Calculated properties

[r2SCAN] orthorhombic Mo2Ir2PtB5 (Amm2): volume = 11 Å³ per atom
[r²SCAN+rVV10] Bi2MnSe4 (R-3m): volume = 26 Å³ per atom
[r²SCAN+rVV10] monoclinic LiMgInSe3 (Cm): volume = 26 Å³ per atom
[r²SCAN+rVV10] orthorhombic CaB2C6 (Amm2): volume = 11 Å³ per atom
[r2SCAN] Sr2AlSbO6 (I4/m): volume = 12 Å³ per atom
[r2SCAN] monoclinic Ag2SnTe2S (Cc): volume = 30 Å³ per atom
[HSE06+D3] rhombohedral N3S3F3 (R-3): volume = 15 Å³ per atom
[r2SCAN] orthorhombic Sc2MgHf (Pmmn): volume = 23 Å³ per atom
[r²SCAN+rVV10] cubic MnIr7 (Fm-3m): volume = 14 Å³ per atom
[r2SCAN] tetragonal Ca2AlO3Br (P4/nmm): volume = 15 Å³ per atom
[PBEsol] hexagonal IrSb (P63/mmc): volume = 19 Å³ per atom
[r2SCAN] triclinic Bi16Ti15RuO56 (P-1): volume = 13 Å³ per atom
[r²SCANh] monoclinic Mg16In7SbP8N32 (Cm): volume = 12 Å³ per atom
[r2SCAN] orthorhombic Ca5Sn2 (Cccm): volume = 32 Å³ per atom
[r²SCAN+rVV10] Zn3In2Te6 (C2): volume = 32 Å³ per atom
[r²SCAN+D4] USb2O6 (C2/m): volume = 15 Å³ per atom [observed: volume 14.96 Å³/atom (diffraction)]
[r2SCAN] tetragonal Ti3Re2Ag (P4/mmm): volume = 16 Å³ per atom
[r2SCAN] monoclinic Ba7MgMn4Fe4O24 (Cm): volume = 12 Å³ per atom
[r2SCAN] Ba2ZnUO6 (Fm-3m): volume = 15 Å³ per atom
[r²SCANh] Bi8Ga16WS31 (P1): volume = 25 Å³ per atom
[r²SCANh] tetragonal MgHgSi2As4 (I-4): volume = 23 Å³ per atom
[rev-vdW-DF2] rhombohedral LiBa2Zn (R3m): volume = 40 Å³ per atom
[r2SCAN] trigonal Ti10GeSb6 (P-31m): volume = 18 Å³ per atom
[r2SCAN] tetragonal Zn2AuAlS4 (I-42m): volume = 20 Å³ per atom
[r2SCAN] tetragonal Ba2InO3Br (P4/nmm): volume = 20 Å³ per atom
[HSE06] Cu2InGaS4 (I-42m): volume = 20 Å³ per atom
[r²SCAN+D4] monoclinic UBr3F (C2/m): volume = 30 Å³ per atom
[r2SCAN] cubic AuSi15C16 (I-43m): volume = 11 Å³ per atom
[r2SCAN] tetragonal Y4ThPd15 (P4/mmm): volume = 17 Å³ per atom
[PBEsol] orthorhombic LaAu2 (Imma): volume = 23 Å³ per atom
[r²SCAN+U] triclinic GaTi7F24 (P-1): volume = 13 Å³ per atom
[r2SCAN] orthorhombic ThCoSi2 (Cmcm): volume = 17 Å³ per atom